formula	space group	system	lab value	functional	result
scandium tin hydride ScSnH	No. 187	(10-10) surface	-	r2SCAN	surface energy 0.8 J/m²
YZnAsO	P4/nmm	-	-	r²SCAN, without spin-orbit coupling, at 300 K	density-of-states mass of the electrons 1.63 mₑ; density-of-states mass of the holes 2.82 mₑ
NiTeO4	No. 14	-	-	r2SCAN	largest atomic moment 1.64 μB; magnetisation 0.00 T; lead of parallel spins over the best other order -31 meV per magnetic atom
scheelite-type CaMoO4	I41/a	-	band gap 3.79 eV (tetragonal scheelite, powder, UV-vis diffuse reflectance)	r²SCAN+rVV10	calculated band gap 3.8 eV
Y3ZnN	Pm-3m	-	-	PBEsol	mean surface energy of the equilibrium shape 1.202 J/m²; share of the equilibrium shape on its main form of face 55 %; flatness of the equilibrium shape 1; elongation of the equilibrium shape 1; sphericity of the equilibrium shape 0.93; formation energy of a 5 nm particle -0.668 eV per atom
LaY15Au16	Fm-3m	-	-	r2SCAN	bulk modulus 93 GPa
intermetallic Ti6Ir7Ga16	No. 225	(211) surface	-	r2SCAN	surface energy 1.4 J/m²
intermetallic NdNiAl	No. 189	-	-	r2SCAN	shear modulus 37 GPa; Young's modulus 98 GPa